DFT results

Compound, Space group, System, Method, Remark, Result, lab value
beta-VLi3F6, -, "neutral antisite vanadium on the lithium sublattice (site 5 of 5), 60-site supercell", DFT-HSE06, doubtful, calculated widest gap near the Fermi level 1.164 eV, -
Al3PSb2, P3m1, -, DFT-PBEsol, -, calculated widest gap near the Fermi level 0.263 eV; calculated gap between filled and empty levels 0.263 eV, -
Cu3PSe4, Pmn21, "sulfur substituting for selenium (site 3 of 3), substituted fraction x = 1/16", HISS, -, calculated widest gap near the Fermi level 1.986 eV; calculated gap between filled and empty levels 1.986 eV, undoped Cu3PSe4 (Pmn21): band gap 1.35 eV (optical band gap)
Al2In5Sb7, Imm2, "arsenic substituting for antimony (site 3 of 4), substituted fraction x = 1/14", DFT-HSE06, -, calculated widest gap near the Fermi level 0.698 eV; calculated gap between filled and empty levels 0.698 eV, -
Bi2SrO4, C2/m, "calcium substituting for strontium, substituted fraction x = 1/4", DSH, -, calculated widest gap near the Fermi level 4.539 eV; calculated gap between filled and empty levels 4.539 eV, -
LiAlSi2O6, C222, "Ge substituting for Al, 1 in 4", DFT-HSE06, -, calculated widest gap near the Fermi level 3.997 eV; calculated gap between filled and empty levels 1.434 eV; net spin moment of the cell 1 μB; largest spin moment on one atom 0.299 μB, -
K2RbSbBr6, R3, "neutral vacancy on the potassium sublattice (site 1 of 2), 40-site supercell", r2SCAN+D3(BJ), -, calculated widest gap near the Fermi level 3.273 eV; calculated gap between filled and empty levels 0.000 eV, -
SiO2, P1, "S substituting for O (site 8 of 8), 1 in 40", DFT-HSE06, -, calculated widest gap near the Fermi level 6.274 eV; calculated gap between filled and empty levels 6.274 eV, "undoped SiO2 (amorphous, fused silica): band gap 9.0 eV (298 K)"
MgCaBaTe3, Cmcm, "neutral vacancy on the tellurium sublattice (6-fold site), 36-site supercell", PBEsol0, -, calculated widest gap near the Fermi level 2.232 eV; calculated gap between filled and empty levels 2.232 eV, -
chalcopyrite SnZnAs2, I-42d, "tungsten substituting for zinc, 25% W substitution", DFT-HSE06, -, calculated widest gap near the Fermi level 0.224 eV; calculated gap between filled and empty levels 0.224 eV, "undoped SnZnAs2 (I-42d): band gap 0.7 eV (polycrystal, thermal gap from Arrhenius slope of high-temperature conductivity)"
SnH2F2, P21, -, HSE06+D3(BJ), -, calculated widest gap near the Fermi level 4.573 eV; calculated gap between filled and empty levels 4.573 eV, -
WAlLaO6, P312, -, DFT-PBEsol, -, calculated widest gap near the Fermi level 3.098 eV; calculated gap between filled and empty levels 3.098 eV, -
Zn5HgS3Se3, Pmm2, "nitrogen substituting for sulfur (site 2 of 3), substituted fraction x = 1/6", DFT-r2SCAN, -, calculated widest gap near the Fermi level 1.335 eV; calculated gap between filled and empty levels 0.000 eV, -
PbSe2, I4/mcm, -, DFT-HSE06, -, calculated widest gap near the Fermi level 0.273 eV; calculated gap between filled and empty levels 0.273 eV, -
SnGe3O8, P2/m, "neutral vacancy on the oxygen sublattice (site 3 of 4), 48-site supercell", r2SCAN+D3(BJ), -, calculated widest gap near the Fermi level 1.635 eV; calculated gap between filled and empty levels 1.635 eV, -
Li3NaCs2As2, Pm, -, GW (G₀W₀@r2SCAN), -, calculated widest gap near the Fermi level 1.213 eV; calculated gap between filled and empty levels 1.213 eV, -
wurtz-stannite CdCu2SiS4, -, "niobium substituting for cadmium, substituted fraction x = 1/4", DFT-HSE06, -, calculated widest gap near the Fermi level 1.047 eV; calculated gap between filled and empty levels 0.938 eV; net spin moment of the cell 1 μB; largest spin moment on one atom 0.665 μB, "undoped CdCu2SiS4 (wurtz-stannite, Pmn21): band gap 2.45 eV (300 K, indirect)"
Ga3InTe3S, P3m1, "neutral vacancy on the tellurium sublattice (site 2 of 3), 32-site supercell", HSE06+D3(BJ), -, calculated widest gap near the Fermi level 0.653 eV; calculated gap between filled and empty levels 0.653 eV, -
chalcopyrite AgAlS2, I-42d, "Sc substituting for Al, 25% Sc", r2SCANh, -, calculated widest gap near the Fermi level 3.131 eV; calculated gap between filled and empty levels 3.131 eV, "undoped AgAlS2 (chalcopyrite, I-42d): band gap 3.13 eV"
perovskite GaYO3, Pnma, "scandium substituting for yttrium, substituted fraction x = 1/8", DD-RSH-CAM, -, calculated widest gap near the Fermi level 6.929 eV; calculated gap between filled and empty levels 6.929 eV, -
LaBaNO, Pmc21, "neutral vacancy on the barium sublattice, 32-site supercell", r2SCAN0, -, calculated widest gap near the Fermi level 2.179 eV; calculated gap between filled and empty levels 2.179 eV; net spin moment of the cell 2 μB; largest spin moment on one atom 0.787 μB, -
Ba2V2O7, C2/m, "Pb substituting for Ba, 1 in 6", r2SCAN+rVV10, -, calculated widest gap near the Fermi level 3.118 eV; calculated gap between filled and empty levels 3.118 eV, "undoped Ba2V2O7 (P-1): band gap 3.09 eV (powder, UV-visible absorption edge)"
Zn2HgMg3Te6, P3m1, -, DFT-PBEsol, -, calculated widest gap near the Fermi level 0.679 eV; calculated gap between filled and empty levels 0.679 eV, -
RuYKH6, F-43m, "neutral hydrogen interstitial, 36-site supercell", optB88-vdW, -, calculated widest gap near the Fermi level 1.973 eV; calculated gap between filled and empty levels 0.000 eV, -
PtS2, -, "neutral antisite platinum on the sulfur sublattice in a sheet, 36-site supercell", revTPSS, -, calculated widest gap near the Fermi level 1.773 eV; calculated gap between filled and empty levels 1.773 eV, -
ZrTl2Se3, P21/m, "neutral vacancy on the zirconium sublattice, 24-site supercell", HSE03, -, calculated widest gap near the Fermi level 0.464 eV; calculated gap between filled and empty levels 0.464 eV, -
MgMoN2, P63/mmc, "Mn substituting for Mg, 5.56% Mn", B3LYP, -, calculated widest gap near the Fermi level 1.618 eV; calculated gap between filled and empty levels 1.618 eV; net spin moment of the cell 5 μB; largest spin moment on one atom 4.224 μB, -
rutile TiO2, -, "lanthanum substituting for titanium, 12.5% La substitution", DFT-PBEsol, -, calculated widest gap near the Fermi level 2.553 eV; calculated gap between filled and empty levels 0.000 eV, "undoped TiO2 (rutile, P42/mnm): band gap 3.0 eV (bulk)"
Ba3Zr2TiO9, P-3m1, "neutral O vacancy (next to 2 Zr), 30-atom cell", DFT-HSE06, "doubtful: the moment doesn't fit the electron count, so bands are partly filled on this k-mesh", calculated widest gap near the Fermi level 2.303 eV; calculated gap between filled and empty levels 0.000 eV; net spin moment of the cell 1.5 μB; largest spin moment on one atom 0.194 μB, -
AlGa3InP5, P1, "neutral vacancy on the indium sublattice, 40-site supercell", DFT (LDA), -, calculated widest gap near the Fermi level 0.581 eV; calculated gap between filled and empty levels 0.000 eV, -
WHgO4, C2/c, "sulfur substituting for oxygen (4-fold site), substituted fraction x = 1/16", DFT-r2SCAN, -, calculated widest gap near the Fermi level 2.349 eV; calculated gap between filled and empty levels 2.349 eV, -
ZnLaPS, R-3m, -, MS1, -, calculated widest gap near the Fermi level 0.514 eV; calculated gap between filled and empty levels 0.514 eV, -